Simulation summary

| Crystal | Symmetry | System | experimental value | Theory | Result |
|---|---|---|---|---|---|
| Al5 Ni4 Ti1 | P4/mmm, tetragonal | under biaxial strain of +1% in the (001) plane | - | GGA-PBEsol | electronic DOS in a window of about ±0.2 eV centered on the Fermi energy 0.499 states/eV per atom; strain energy 1.527 meV atom⁻¹; average in-plane stress (tensile positive) 2.118 GPa |
| Pt7 V1 | Fm-3m, cubic | - | - | LDA | electronic DOS in a window of about ±0.2 eV centered on the Fermi energy 1.454 states/eV per atom; degree of spin polarisation around EF 27.25 %; maximum local spin moment 1.101 μB |
| hexagonal close-packed ruthenium metal | - | - | - | OFR2 | electronic DOS in a window of about ±0.2 eV centered on the Fermi energy 0.804 states/eV per atom; avg. Fermi velocity vF 6.505 10⁵ m/s |
| Al1 Ga1 Rh4 Sc2 | P4/mmm, tetragonal | - | - | HSE06 | electronic DOS in a window of about ±0.2 eV centered on the Fermi energy 0.087 states/eV per atom |
| Ge4 Hf1 Mo2 V3 | Amm2, orthorhombic | - | - | GGA-PBEsol | electronic DOS in a window of about ±0.2 eV centered on the Fermi energy 0.836 states/eV per atom |
| NiAs-type scandium monotelluride | - | - | - | LDA | electronic DOS in a window of about ±0.2 eV centered on the Fermi energy 0.883 states/eV per atom |
| Fe3 Pt1 | P4/mmm, tetragonal | - | Fe3 Pt1 (Pm-3m): ordered moment = 2.7 μB (for Fe) | r²SCAN | electronic DOS in a window of about ±0.2 eV centered on the Fermi energy 0.750 states/eV per atom; avg. Fermi velocity vF 3.162 10⁵ m/s; degree of spin polarisation around EF -65.51 %; maximum local spin moment 3.078 μB |
| In4 Pd2 Sc3 | P-6, hexagonal | - | - | HISS+SOC | electronic DOS in a window of about ±0.2 eV centered on the Fermi energy 0.221 states/eV per atom |
| monoclinic Pt3Si | - | -3% biaxial strain in (100), no Poisson relaxation | - | r2SCAN+D3(BJ)-ATM | electronic DOS in a window of about ±0.2 eV centered on the Fermi energy 0.182 states/eV per atom; strain energy 48.11 meV atom⁻¹; average in-plane stress (tensile positive) -18.99 GPa |
| Ti2CSb | P63/mmc | - | - | HSE06 | electronic DOS in a window of about ±0.2 eV centered on the Fermi energy 0.526 states/eV per atom |
| Fe4PtCo3 | C2/m | - | - | GGA-PBEsol | electronic DOS in a window of about ±0.2 eV centered on the Fermi energy 1.135 states/eV per atom; degree of spin polarisation around EF -35.95 %; maximum local spin moment 2.589 μB |
| BaYCu2Si2 | P-3m1 | on the lattice of BaYCu2Ge2 | - | MS-B86bl | electronic DOS in a window of about ±0.2 eV centered on the Fermi energy 0.417 states/eV per atom |
| Al2 Fe3 Ti1 | P4/mmm, tetragonal | - | - | r²SCAN | electronic DOS in a window of about ±0.2 eV centered on the Fermi energy 0.508 states/eV per atom; degree of spin polarisation around EF -59.59 %; maximum local spin moment 2.221 μB |
| ordered HgTe0.5S0.5 | P4/mmm, tetragonal | - | - | revTPSS | electronic DOS in a window of about ±0.2 eV centered on the Fermi energy 0.498 states/eV per atom; avg. Fermi velocity vF 6.159 10⁵ m/s |
| V2Re7 | P-3m1 | -2.4% biaxial strain in the (0001) plane | - | MS0 | electronic DOS in a window of about ±0.2 eV centered on the Fermi energy 0.711 states/eV per atom |
| Nb2BiS6 | C2/m | -0.5% biaxial strain in the (001) plane | - | HSE06 | electronic DOS in a window of about ±0.2 eV centered on the Fermi energy 0.097 states/eV per atom |